First-principles data

Q: What does r2SCAN meta-GGA give for the (11-20) surface of rhombohedral B2NP (space group R3m) (film thickness 7.2 Å)?
A: The ionization potential is 5.20 eV.

Task: estimate the DFT (PBEsol) result for a two-dimensional (2D) nanosheet of lead monosulfide.
Answer: electron affinity 2.97 eV

Q: What does CHGNet 0.3.0 (machine-learned potential) give for the (100) surface of WIrO4 (space group Cmmm) (13.1 Å film)?
A: The surface energy is 0.86 J/m².

Q: What does DFT (PBEsol) give for a copper atom occupying a nickel lattice site in hexagonal caesium nickel chloride (space group P6_3/mmc) (25% Cu doping) (remark: doubtful)?
A: The net spin moment of the cell is 7 μB.

Q: What does DFT (PBEsol) give for Na2MoO4 (space group Fd-3m) (remark: doubtful: it includes the strain energy of another functional's geometry)?
A: The energy of formation is -2.11 eV per atom.
Measurements on it find a formation enthalpy of -1470 kJ/mol (solution calorimetry).

Task: estimate the DFT (PBEsol) result for the (110) surface of zincblende zinc monosulfide (film thickness 5.7 Å).
Answer: mean distance to the nearest neighbour 2.267 Å, distance between the film's outermost nuclei 4.046 Å and shortest distance between two atoms 2.244 Å

Task: estimate the HSE03 result for a two-dimensional (2D) nanosheet of BiSbSnTe4 (remark: doubtful).
Answer: electron affinity 4.30 eV

Task: estimate the DFT (PBE) result for trigonal ordered Cd0.5Zn0.5Te (space group P3m1).
Answer: lattice constant a 4.513 Å and lattice constant c 7.462 Å

Task: estimate the DFT (PBEsol) result for MgCd3O4 (space group Pm-3m) (remark: doubtful: the cell and its end members may not have kept one structure).
Answer: energy of mixing from MgO and CdO in the Fm-3m structure 87.82 meV/atom

Task: estimate the DFT-LDA result for a germanium atom occupying a bismuth lattice site (site 2 of 3) in a sheet of BiIn2Sb (1 out of 6) (remark: doubtful).
Answer: density of states within about 0.4 eV of the Fermi level 0.347 states/eV per atom

Task: estimate the DFT (PBEsol) result for orthorhombic AlAsGa2Sb2 (space group F222).
Answer: volume 21.4 Å³ per atom

Q: What does r2SCAN+D3(BJ) give for a neutral molybdenum-on-tungsten antisite (next to 6 S) in trigonal ordered W0.5Mo0.5S1.75Te0.25 (space group P3m1) (36-atom cell, μi = μi(pure element))?
A: The defect formation energy is -0.23 eV.

Q: What does DFT (PBEsol) give for monoclinic Al2B5N8Sc (space group Cm)?
A: The volume is 7.9 Å³ per atom.

Q: What does HSE06@PBE give for the (110) surface of tetragonal calcium dicarbide (film thickness 10.8 Å)?
A: The electron affinity is 3.01 eV.

Q: What does PW91 give for a neutral carbon-on-silicon antisite (site 2 of 2) in trigonal C3Si2Sn (space group P3m1) (54-atom cell, μi = μi(pure element)) (remark: doubtful: it includes the strain energy of another functional's geometry)?
A: The defect formation energy is 4.09 eV.

Task: estimate the DFT-LDA result for the (001) surface of SnGeO4 (space group P21/c) (10.2 Å film).
Answer: calculated smallest direct gap 0.791 eV

Q: What does r2SCAN meta-GGA give for monoclinic ordered Al0.5In1.5GaTe2S2 (space group Pm)?
A: The density of states within about 0.4 eV of the Fermi level is 0.142 states/eV per atom.

Task: estimate the DFT (PBEsol) result for TiSiC2 (space group P3m1).
Answer: lattice constant a 3.171 Å and lattice constant c 15.96 Å

Q: What does DFT (PBEsol) give for a tantalum atom occupying a chromium lattice site in cubic ordered Ba0.5Sr0.5CrO3 (space group Fm-3m) (1 out of 8)?
A: The net spin moment of the cell is 1.112 μB and the largest spin moment on one atom is 1.858 μB.

Q: What does DFT (PBE) give for Se substituting for I in gamma-CuI (space group F-43m) (1 in 16)?
A: The substitution energy is 0.13 eV.

Q: What does DFT (PBEsol) give for tetragonal Ge2IrNiPd2 (space group P-4m2)?
A: The density of states within about 0.2 eV of the Fermi level is 0.377 states/eV per atom.

Task: estimate the SevenNet-l3i5 (machine-learned potential) result for cubic ordered Ba0.5Sr0.5Zr0.5Ti0.5O3 (space group F-43m).
Answer: shear modulus (Hill average) 79.82 GPa, Young's modulus (Hill average) 205.0 GPa, highest zone-centre vibration of the computed cell 788.9 cm⁻¹, Poisson's ratio (Hill average) 0.284, longitudinal speed of sound in a polycrystal 6.928 km/s and transverse speed of sound in a polycrystal 3.803 km/s

Task: estimate the optB88-vdW result for the (100) surface of NiCu5 (space group C2/m) (6.1 Å film).
Answer: surface energy 1.58 J/m²

Q: What does HSE06@PBE give for M-yttrium orthotantalate (space group C2/c)?
A: The calculated band gap is 6.03 eV.
In the lab, it shows an optical gap of 5.0 eV (single crystal, absorption edge from Tauc plots of polarized transmittance).

Task: estimate the r2SCAN+SOC result for TiZnTe4 (space group P2/m).
Answer: density of states within about 0.2 eV of the Fermi level 0.378 states/eV per atom

Q: What does DFT (PBE) give for orthorhombic CuMg2O4Zn (space group Pmmm)?
A: The density of states within about 0.4 eV of the Fermi level is 0.325 states/eV per atom.

Task: estimate the PET-OMat-S (machine-learned potential) result for WGeSi (space group I4mm) (remark: without LO-TO splitting).
Answer: top optical phonon 349 cm⁻¹

Q: What does DFT (PBEsol) give for tetragonal NbO8ScSi2 (space group I-4m2)?
A: The lattice constant a is 6.490 Å and the lattice constant c is 5.918 Å.

Task: estimate the DFT (PBE) result for tetragonal chromium orthoniobate (space group I-4m2).
Answer: density of states within about 0.4 eV of the Fermi level 0.114 states/eV per atom, spin polarisation near the Fermi level 64.84 % and largest spin moment on one atom 2.759 μB

Task: estimate the DFT (PBE) result for hexagonal ordered TiSi0.5Ge0.5 (space group P-6m2) (remark: doubtful: it includes the strain energy of another functional's geometry).
Answer: energy of formation -0.38 eV per atom

Task: estimate the DFT (PBEsol) result for the (100) surface of monoclinic Ge2NbSi2W (space group C2/m) (film thickness 12.2 Å).
Answer: work function 4.28 eV

Q: What does DFT (PBEsol) give for the (11-20) surface of ZnGeN2 (space group R3m) (8.0 Å film)?
A: The surface energy is 1.36 J/m².